Calculated properties

compound & space group & case & observed & method & remark & result \\
\hline
zirconium diselenide & Fm-3m & - & - & r²SCAN & - & mean Fermi velocity 3.333 10⁵ m/s \\
LiSbS$_{2}$ & Pmmm & - & - & DFT-LDA & - & lowest optical phonon at the zone centre (negative if imaginary) -82.75 cm⁻¹ \\
PtBi & Pm-3m & - & - & optB88-vdW & - & density of states within about 0.2 eV of the Fermi level 0.454 states/eV per atom; shear modulus (Hill average) 19.25 GPa; Young's modulus (Hill average) 54.35 GPa; energy relative to the P63/mmc structure 236.3 meV/atom; Poisson's ratio (Hill average) 0.412; longitudinal speed of sound in a polycrystal 2.943 km/s \\
La$_{2}$CoCuSb$_{4}$ & P-4m2 & biaxial ε$_{∥}$ = +1.5%, (001) plane & - & DFT-LDA & doubtful & magnetic moment 0.04 μB/atom \\
tetragonal tungsten(VI) oxide & P4/nmm & biaxial ε$_{∥}$ = -1.5%, (001) plane & unstrained WO3 (P4/nmm): volume 13.83 Å³/atom (diffraction) & GGA-PBEsol & - & volume 13.7 Å³/atom \\
Sc$_{2}$GaAlO$_{6}$ & Cm & - & - & MACE-MPA-0 (machine-learned potential) & - & lowest optical phonon at the zone centre (negative if imaginary) 109.4 cm⁻¹ \\
potassium trisulfide & Cmc2$_{1}$ & biaxial ε$_{∥}$ = +1.5%, (001) plane & - & WC & - & calculated band gap 1.16 eV \\
Cd$_{2}$HgSe$_{3}$ & P3m1 & - & - & r²SCAN & - & bulk modulus 51 GPa \\
HfSi$_{2}$O$_{6}$ & C222 & at 3 gigapascals & - & r2SCAN+D3(BJ)-ATM & - & calculated smallest direct gap 5.816 eV \\
β1-NiZn & - & biaxial ε$_{∥}$ = +1%, (001) plane & - & PET-MAD-S 1.6 (machine-learned potential) & without LO-TO splitting & highest zone-center phonon 264 cm-1 \\
β-molybdenum digermanide & - & biaxial ε$_{∥}$ = -1%, (001) plane & unstrained MoGe2 (Pnma): volume 15.65 Å³/atom (diffraction) & r²SCAN & - & volume 14.8 Å³/atom \\
M'-type lutetium tantalate & - & - & - & r²SCAN & - & calculated smallest direct gap 4.879 eV \\